Calculated properties

PBE0 run on Cd1 Mg2 O3 in P3̄m1 finished: theoretical smallest valence-to-conduction band gap at the same k-point = 4.311 eV
DFT (LDA) run on bismuth selenide chloride (BiSeCl) in Pnma, (001) slab, 15.6 Å film finished: theoretical smallest valence-to-conduction band gap at the same k-point = 1.577 eV
r²SCAN+D3(BJ) run on 2H-SnS2 in P-3m1, sheet, 2 layers finished: theoretical smallest valence-to-conduction band gap at the same k-point = 2.073 eV; vs expt.: bulk SnS2 (P-3m1): smallest direct gap 2.88 eV (optical measurement)
DFT (LDA) run on Tl2ZnGeSe4 in I-42m, (100) surface, 11.9 Å film finished: theoretical smallest valence-to-conduction band gap at the same k-point = 0.518 eV